Crystal, Symmetry, Case, experiment, Functional, Volume [Å³/atom]
InGaO2, #15, -, -, GGA-PBEsol, 16.6
HgZn5S3Se3, #156, -, -, LDA, 21.0
SrInO3, Pm-3m, -, -, MACE-MPA-0 (machine-learned potential), 15.0
MgYAu2Cd2, P-3m1, -, -, r²SCAN, 21.2
Sc3NiCu2, Cmmm, -1.5% biaxial strain in the (001) plane, -, GGA-PBEsol, 15.9
YTiPt, #129, -, -, r²SCAN, 21.5
IrRhPt10, I4/mmm, -1.5% biaxial strain in the (001) plane, -, r²SCAN, 14.9
MgZnSe2, P-4m2, 4 + 4 superlattice, -, GGA-PBEsol, 24.2
BaI2, I4/mmm, -, BaI2 (Pnma): volume = 42.18 Å³/atom (diffraction), r²SCAN+D3(BJ), 47.0
TiV2C2, #166, -, -, GGA-PBEsol, 10.4
NbVB8, #12, -, -, GGA-PBEsol, 8.4
Y4BiAsO4, #65, -, -, r²SCAN, 19.2